First-principles data

DFT (PBEsol) predicts that BaSr2Ti3O9 [P-3m1] (remark: doubtful: it includes the strain energy of another functional's geometry) has an energy of formation of -3.26 eV per atom. PET-OMAD-S (machine-learned potential) gives the (100) surface of Hg3In [Pmmn] (8.5 Å film) a surface energy of 0.32 J/m². DFT (PBEsol) predicts that a strontium atom occupying a potassium lattice site in CaK2C2O6 [#166] (1 out of 8) (remark: doubtful: it includes the strain energy of another functional's geometry) has a substitution energy of 0.86 eV. DFT (LDA) predicts that ordered SnSSe0.5Te0.5 [#156] has a density of states within about 0.4 eV of the Fermi level of 0.268 states/eV per atom. SevenNet-0 (machine-learned potential) gives a neutral nitrogen vacancy in ZnGeNAs [#156] (36-atom supercell, elemental reference states) a defect formation energy of -0.09 eV. DFT (PBE) predicts that an iodine atom occupying a sulfur lattice site (next to 1 Nb, 1 Ta and 1 W) in a sheet of ordered Ta0.5Nb0.5WS4 (1 out of 24) has a lattice constant a of 6.571 Å, a lattice constant b of 11.41 Å, a height between the outermost atoms of 3.692 Å, a mean distance from the doped site to its 3 nearest neighbours of 2.840 Å and a change in area per atom of 0.634 %. DFT (PBEsol) gives a neutral silicon vacancy (site 1 of 3) in ordered Sn0.25Ge0.375Si0.375 [#156] (32-atom supercell, elemental reference states) a defect formation energy of 2.05 eV. DFT (r2SCAN) gives BiCs3SbBr9 [#156] a mean electron mass of 0.38 electron masses. PET-OMat-S (machine-learned potential) gives Ga2AlAs2Sb [Cm] a shear modulus (Hill average) of 35.12 GPa and a Young's modulus (Hill average) of 87.04 GPa. DFT (LDA) gives the (001) surface of CdHfO3 (cadmium hafnium oxide) [#12] (21.2 Å thick) a calculated smallest direct gap of 2.394 eV. PET-OMat-S (machine-learned potential) predicts that a neutral aluminum vacancy (next to 1 As and 3 Sb) in ordered Ga0.5Al0.5As0.75Sb0.25 [#160] (32-atom supercell, elemental reference states) has a defect formation energy of 1.86 eV. DFT (PBE) gives a sheet of NbSSe [R3m] (1 layer) (remark: doubtful: it includes the strain energy of another functional's geometry) an energy of formation of -0.92 eV per atom. PBE+D3 gives a neutral Br vacancy in rock-salt LiBr [Fm-3m] (54-atom cell, Li-rich) (remark: doubtful: it includes the strain energy of another functional's geometry) a defect formation energy of 1.05 eV. DFT (PBE) predicts that a tungsten atom occupying a niobium lattice site in ordered LiTa0.5Nb0.5O3 [#148] (1 out of 4) (remark: doubtful) has a substitution energy of 2.48 eV. DFT (PBE) predicts that a (0001)-oriented film of Co (thickness ~10 Å, Ir replacing the outermost Co atoms) has a net moment of 1.14 μB per atom. rev-vdW-DF2 gives a two-dimensional (2D) nanosheet of In3Se2S [#8] (2-layer slab) an electron affinity of 4.78 eV. BLYP gives YInSc5N7 (yttrium indium scandium nitride) [#8] a mean electron mass of 0.34 electron masses. DFT (PBEsol) predicts that W substituting for Zr in HfZrVN3 [P3m1] (1 in 4) (remark: doubtful: the cells may differ in a second way, such as a distortion that only some of them made, so their differences needn't come from the stated change) has a density of states within about 0.4 eV of the Fermi level of 0.377 states/eV per atom. DFT (r2SCAN) predicts that a (110) film of ZrSi2 (about 7 Å thick, with Ta for the outermost Zr) has a density of states within about 0.2 eV of the Fermi level of 0.516 states/eV per atom. DFT (PBEsol) predicts that NbSiC2 [P-4m2] has a lattice constant a of 3.195 Å and a lattice constant c of 4.792 Å. DFT (r2SCAN) gives ordered Al0.75Ga0.25P0.125As0.875 [#8] an energy of formation of -0.60 eV per atom. SevenNet-l3i5+D3(BJ) (machine-learned potential) predicts that the (010) surface of ScAl3N4 [Cm] (4.8 Å film) has a surface energy of 2.21 J/m². DFT (PBE) predicts that a sulfur atom occupying a nitrogen lattice site in CuAu-ordered Ga0.5Al0.5N (1 out of 16) (remark: doubtful) has a substitution energy of 2.57 eV. r²SCAN+rVV10 gives the rutile TiO2(110) surface (9.7 Å thick) an electron affinity of 5.96 eV. When TiO2 (rutile, P42/mnm) is measured, the electron affinity is 3.9 eV (approximate). DFT (r2SCAN) gives the perovskite MgNaF3(001) surface [#62] (8.0 Å thick) a mean distance to the nearest neighbour of 2.007 Å, a distance between the film's outermost nuclei of 7.123 Å and a shortest distance between two atoms of 1.886 Å. DFT (LDA) gives a neutral interstitial lithium atom in ordered Cd0.75Zn0.25S [#1] (32-atom host supercell) a largest shift of a host atom of 0.141 Å. DFT (PBE) gives the ordered Cd0.2Hg0.8Se(100) surface [#119] (4.4 Å thick) an ionization potential of 5.44 eV. HSE06@PBE predicts that monoclinic ZrO2 [P21/c] has a calculated band gap of 5.58 eV. Experimentally, it has a band gap of 5.3 eV. DFT (PBEsol) gives the InBP2(11-20) surface [#160] (3.6 Å thick) a surface energy of 0.25 J/m². DFT (PBEsol) gives Y substituting for Nb in NbSi3C4 [P3m1] (1 in 4) a density of states within about 0.4 eV of the Fermi level of 0.205 states/eV per atom. DFT (PBE) gives a neutral indium antisite on the aluminum site (site 3 of 3) in InGa2Al3As6 (indium gallium aluminum arsenide) [#1] (24-atom host supercell) a mean outward shift of the defect site's first shell of neighbours of 0.126 Å and a largest shift of a host atom of 0.169 Å. DFT (PBE) predicts that ScInN2 [R-3m] has a hole mass (harmonic mean over directions) of 0.422 m_e, a shear modulus (Hill average) of 100.2 GPa, a Young's modulus (Hill average) of 253.5 GPa, an elastic constant C11 of 357.0 GPa and an elastic constant C12 of 103.7 GPa.